Calculated properties

Crystal  Symmetry  System  measured  Theory  Remark  Result
Bi2Ge2O7  C2/m  at 12 GPa  -  PBEsol  -  calculated smallest direct gap 2.033 eV
NaLi₂SbBr₆  #148  -  -  PBEsol  -  energy of formation -1.31 eV/atom
SnPtS₂Se₂  #8  -  -  rev-vdW-DF2  doubtful: the gap is so narrow that the bands may be inverted  hole mass (harmonic mean over directions) 0.430 m_e
GaPS2Se2  C2  -  -  PBEsol  -  mean electron mass 0.64 m_e
NbHf₂SiC₄  #156  -  -  PBEsol  -  volume 13.8 Å³/atom
BaV₂O₆  #21  -  -  MACE-MPA-0 (machine-learned potential)  -  volume 16.8 Å³/atom
As₂O₃  #43  -  As2O3 (P21/c): volume = 16.34 Å³/atom (298 K, diffraction)  PET-OMAD-S (machine-learned potential)  -  volume 18.4 Å³/atom
YCu₃AgZn₂  #42  -  -  PET-OMat-S (machine-learned potential)  -  transverse speed of sound in a polycrystal 1.918 km/s; elastic Debye temperature 256.4 K
B20 MnSi  #198  +1.5% (001) biaxial strain  unstrained MnSi (cubic B20, P213): ordered moment = 0.4 μB (for Mn, helimagnetic ordered state)  PBEsol  -  density of states within about 0.2 eV of the Fermi level 0.671 states/eV per atom; spin polarisation near the Fermi level -41.73 %; largest spin moment on one atom 0.977 μB; energy relative to the unstrained cell 7.133 meV/atom; mean in-plane stress, positive in tension 6.698 GPa
laitakarite (Bi4Se3)  R-3m  -  volume = 30.08 Å³/atom (diffraction)  MACE-MPA-0+D3(BJ) (machine-learned potential)  -  volume 30.1 Å³/atom
CaZn4SeTe4  Imm2  -  -  HSE06  -  calculated band gap 2.01 eV
ZrNbGe2Sb2  P4mm  -  -  HISS  -  volume 19.6 Å³/atom
Al2AsPSe6Te2  P1  on the lattice of Ga2AsPSe6Te2  -  r2SCAN50  -  calculated smallest direct gap 3.404 eV
MgPb₃S₄  #12  -  -  SevenNet-l3i5 (machine-learned potential)  -  volume 24.9 Å³/atom
Nb₃Au₂  #139  +1.2% (001) biaxial strain  -  HSE06  without LO-TO splitting  top optical phonon 253 cm-1
Fr2NbOF5  I4mm  -3% uniaxial strain along [100]  -  r2SCAN  -  volume 22.8 Å³/atom
Co₂Si  #225  cell parameters taken from Ir₂Si  -  r2SCAN  without LO-TO splitting  top optical phonon 293 cm-1
RbCdYCl6  P312  -  -  r2SCAN0  -  volume 32.7 Å³/atom
Na2YScS4  P-3m1  -  -  PBEsol  -  bulk modulus 52 GPa
Ga₄As₂PSb  #82  -  -  AM05  -  energy of formation -0.29 eV/atom
rhombohedral double perovskite Ba₂BiSbO₆  -  -2% (0001) biaxial strain  -  r2SCAN  -  lowest optical phonon at the zone centre (negative if imaginary) -62.17 cm⁻¹; mean electronic relative permittivity 4.867; long-wavelength refractive index (mean over directions) 2.206; birefringence (extraordinary less ordinary index) 0.010
ZrSnSe₃Te  #156  cell parameters taken from ZrPtSe₃Te  -  HSE06  -  density of states within about 0.2 eV of the Fermi level 0.135 states/eV per atom
Ag₂InSn  #38  -  -  r2SCAN  -  lowest optical phonon at the zone centre (negative if imaginary) 49.31 cm⁻¹
L12 VPd₃  -  uniaxial [111] strain of +2.25%  -  HSE06  not the ground state  density of states within about 0.2 eV of the Fermi level 0.707 states/eV per atom; spin polarisation near the Fermi level 35.15 %; largest spin moment on one atom 2.213 μB